First-principles data

We ran MS2 on MgAg₂SiSSe₃ (space group Cm) and found that its harmonic mean of the directional hole effective masses is 0.842 m₀.
We ran r²SCAN on vanadium ditelluride (space group R3m) (keeping the TaTe₂ lattice) and found that its magnetization M is 0.3 μ_B/atom.
When BaAg₂Si₂ (barium silver silicide) (space group I4/mmm) ((110) plane strained biaxially by +2%) is calculated with BEEF-vdW, the frequency of the lowest Γ-point optical mode (negative values denote imaginary frequencies) is 65.08 1/cm.
We ran r²SCAN on intermetallic ScNi₅ (space group F4̄3m) (+1.6% biaxial (111) strain at constant perpendicular cell length) (remark: without LO-TO splitting) and found that its top zone-centre optical mode is 378 1/cm.
We ran mBEEF on MoSi (molybdenum silicide) (space group Cmcm) and found that its atomic volume is 14 Å³/atom.
We ran PBEsol on Zn₂Cd₂Se₂TeS (space group P1) and found that its S-wave velocity of the polycrystalline material is 1.956 km/s and its Debye temperature from elastic constants is 221.9 K.
When SrAgPdGe2 (space group I-4m2) is calculated with WC, the atomic volume is 20 Å³/atom.
When In₂Ga₂PSbN₂ (space group Pm) is calculated with PBEsol+D3(BJ), the D(E) averaged from about 0.4 eV below to about 0.4 eV above EF is 0.124 states/eV per atom.
When Sc₂Ge₂S₇ (space group C2/m) is calculated with rSCAN (remark: doubtful: it includes the strain energy of another functional's geometry), the heat of formation is -1.0 eV/atom.
When BN (space group P-6m2) (-3% uniaxial strain along [1-100]) is calculated with r²SCAN+rVV10, the atomic volume is 9 Å³/atom. In experiments on unstrained BN (F-43m), the volume is 5.91 Å³/atom (diffraction).
When Mn₂GeSe₄ (space group I4̄2m) is calculated with SevenNet-l3i5 (machine-learned potential) (remark: doubtful: it relaxed to a cell whose proportions differ from the given one's by over 8%), the atomic volume is 27 Å³/atom. In the lab, Mn2GeSe4 (Pnma) shows a volume of 23.35 Å³/atom (diffraction).
When CuGeSbTe (space group R3m) ([0001]–[112̄0] shear strain: +2.4%) is calculated with PBEsol, the frequency of the lowest Γ-point optical mode (negative values denote imaginary frequencies) is 38.58 1/cm.
We ran PET-OMAD-S (machine-learned potential) on zirconium ditelluride (space group C2/m) and found that its atomic volume is 29 Å³/atom.
We ran r²SCAN on GeZrSnO6 (space group Cm) and found that its mean separation ⟨d⟩ between zirconium and its 6 closest neighbors is 2.087 angstrom and its mean separation ⟨d⟩ between tin and its 6 closest neighbors is 2.066 angstrom.
When Cs₂CuAuI₆ (cesium copper gold iodide) (space group I4/mmm) is calculated with PBEsol, the harmonic mean of the directional hole effective masses is 0.301 m₀, the Hill shear modulus is 6.39 GPa, the Hill Young's modulus EH is 16.62 GPa, the single-crystal elastic constant C11 is 26.14 GPa and the single-crystal elastic constant C12 is 13.55 GPa.
When BaSrS₂O₆ (space group R3̄) is calculated with r²SCAN (remark: doubtful: two programs disagree under PBEsol), the harmonic mean of the directional hole effective masses is 4.457 m₀.
We ran r²SCAN on Sc₄AsSbBi₂ (space group P2/m) and found that its D(E) averaged from about 0.2 eV below to about 0.2 eV above EF is 0.159 states/eV per atom.
We ran LDA on Zn₂Si (zinc silicide) (space group Fm3̄m) and found that its atomic volume is 16 Å³/atom.
When intermetallic YZn₂Al (space group R3̄m) is calculated with optB88-vdW, the atomic volume is 20 Å³/atom.
We ran GW (G₀W₀@r²SCAN) on HP3-silicon disulfide ((001) plane strained biaxially by +0.8%) and found that its theoretical Eg (direct) is 4.894 eV.
We ran r²SCAN+D3(BJ) on V₃S₂ (vanadium sulfide) (space group I4/mmm) (P = 1.5 GPa) (remark: without LO-TO splitting) and found that its top zone-centre optical mode is 418 1/cm.
We ran PBEsol on Ti₃TaSi₂ (titanium tantalum silicide) (space group Cmmm) and found that its D(E) averaged from about 0.2 eV below to about 0.2 eV above EF is 0.811 states/eV per atom, its Hill shear modulus is 65.01 GPa, its Hill Young's modulus EH is 171.4 GPa, its free-carrier plasma energy averaged over all directions is 3.398 eV, its ρ0λ averaged over transport directions is 12.74 10⁻¹⁶ Ω m² and its Poisson's ratio (Voigt–Reuss–Hill average) is 0.318.
When CrIrTe (space group Cmcm) is calculated with rVV10, the theoretical energy gap is 0.0 eV.
When SbAlO₃ (space group Pm3̄m) is calculated with evGW@r²SCAN, the theoretical Eg (direct) is 1.682 eV.
When Ag5Li (space group Pmmm) is calculated with PBEsol, the D(E) averaged from about 0.2 eV below to about 0.2 eV above EF is 0.262 states/eV per atom, the Hill shear modulus is 28.70 GPa, the Hill Young's modulus EH is 78.21 GPa, the Poisson's ratio (Voigt–Reuss–Hill average) is 0.363, the polycrystalline longitudinal sound velocity is 3.789 km/s and the S-wave velocity of the polycrystalline material is 1.759 km/s.
When ordered GeSe₀.₂₅Te₀.₇₅ (space group Cmmm) is calculated with PBEsol, the ρ is 6.329 g/cm3, the mean NN distance is 2.878 angstrom, the a is 8.228 angstrom, the lattice parameter b is 11.65 angstrom, the c-axis lattice parameter is 4.118 angstrom and the average of the 6 shortest interatomic distances from the Ge site is 2.912 angstrom.
We ran r²SCAN on Ti6InSi (space group P-6m2) and found that its basal-plane ρe-ph at 300 K is 162.9 micro-ohm cm, its phonon contribution to the c-axis resistivity at 300 K is 82.28 micro-ohm cm, its λ is 0.684 and its electronic MFP λe (T = 300 K) is 2.086 nm.
When magnesium nitride (space group P6₃/mmc) is calculated with SG4, the atomic volume is 13 Å³/atom.
We ran r²SCAN+D3(BJ)-ATM on beta-GaS (space group P63/mmc) and found that its theoretical energy gap is 2.0 eV. Measurements on GaS (P63/mmc) find a band gap of 2.53 eV (beta polytype, hexagonal, 300 K, photomodulated reflectance).
When triiron silicide (space group I4/mmm) is calculated with r²SCAN, the D(E) averaged from about 0.4 eV below to about 0.4 eV above EF is 0.744 states/eV per atom, the spin polarisation in the vicinity of the Fermi level is -42.76 % and the max. atomic spin moment ms is 2.656 μ_B. As measured, Fe3Si (Fm-3m) has an ordered moment of 1.2 μB (for Fe).
We ran r²SCAN on TiNbMo6 (space group P4/mmm) and found that its D(E) averaged from about 0.2 eV below to about 0.2 eV above EF is 0.581 states/eV per atom.
We ran PBEsol on BaTeWO₆ (space group P3) and found that its heat of formation is -2.1 eV/atom.